{"formula": "CdCrRh4Ga2", "sg": "#123", "xc": "HSE06 hybrid DFT", "maximum local spin moment [μ_B]": 3.157}
{"formula": "ErOF", "sg": "#67", "xc": "PBEsol+U", "maximum local spin moment [μ_B]": 2.958}
{"formula": "Mn3FeGe2F12", "sg": "#5", "xc": "SCAN+rVV10", "maximum local spin moment [μ_B]": 4.599}
{"formula": "LaFeO3", "sg": "#167", "case": "udud magnetic order", "xc": "PBEsol+U", "maximum local spin moment [μ_B]": 3.819, "experimental value": "LaFeO3 (Pnma): ordered moment 4.65 μB (for Fe, 43 K, neutron powder diffraction)"}
{"formula": "Eu3SnSeTe3", "sg": "#160", "xc": "r2SCAN meta-GGA", "maximum local spin moment [μ_B]": 6.950}
{"formula": "Cd2Mn2SSe3", "sg": "#1", "case": "ε_[001] = -1.2%, uniaxial", "xc": "CAM-B3LYP", "maximum local spin moment [μ_B]": 4.477}
{"formula": "CoC4N2H4Br2", "sg": "Cmmm", "xc": "r2SCAN+rVV10", "maximum local spin moment [μ_B]": 2.553}
{"formula": "NaFeO6I", "sg": "#149", "case": "P = 5 GPa", "xc": "PBEsol+U", "maximum local spin moment [μ_B]": 3.496}
{"formula": "CuSnO2", "sg": "#12", "xc": "rVV10", "maximum local spin moment [μ_B]": 0.520}
{"formula": "MnTiF6", "sg": "#225", "case": "(111)-plane biaxial strain: -0.5%", "xc": "DD-r2SCANH", "maximum local spin moment [μ_B]": 4.681}
{"formula": "CoMnF6", "sg": "#148", "xc": "r2SCAN meta-GGA", "maximum local spin moment [μ_B]": 2.914}
{"formula": "Mg2Mn2S3Te", "sg": "#8", "case": "parallel spin alignment", "xc": "HSE06 hybrid DFT", "maximum local spin moment [μ_B]": 4.516}
{"formula": "RbVBr3", "sg": "#194", "case": "ε_[1-100] = -0.75%, uniaxial", "xc": "r2SCAN meta-GGA", "maximum local spin moment [μ_B]": 2.659, "strain-induced change in total energy [meV per atom]": 0.171, "uniaxial stress σ (positive in tension) [GPa]": -0.203, "experimental value": "unstrained RbVBr3 (P63/mmc): ordered moment 1.53 μB (for V, neutron diffraction)"}
{"formula": "TiVO4", "sg": "P212121", "xc": "HSEsol", "maximum local spin moment [μ_B]": 0.811}
{"formula": "β-O", "sg": "R-3m", "case": "at 1 GPa", "xc": "rev-vdW-DF2", "maximum local spin moment [μ_B]": 0.813}
{"formula": "Gd2Sn2O7", "sg": "#12", "xc": "EV93", "maximum local spin moment [μ_B]": 6.755, "experimental value": "Gd2Sn2O7 (pyrochlore, Fd-3m): ordered moment 6 μB (for Gd, 0.1 K, powder neutron diffraction)"}